[PBE+D3(BJ)] I-aurous bromide: lattice constant a = 7.030 Å, lattice constant c = 9.073 Å, density = 8.202 g/cm³, mean distance to the nearest neighbour = 2.433 Å, shortest distance from Br to its first shell of neighbours = 2.433 Å, longest distance from Br to its first shell of neighbours = 2.433 Å; vs measured: a = 6.94, c = 9.252 Å (diffraction); AuBr (phase not stated): density = 7.9 g/cm³
[GGA-PBE] Ga5AlAs6 in #21, (001)-plane biaxial strain: -2%: lattice constant a = 5.648 Å, lattice constant b = 16.94 Å, lattice constant c = 5.865 Å, density = 4.884 g/cm³, mean distance to the nearest neighbour = 2.473 Å, shortest distance from Al to its first shell of neighbours = 2.466 Å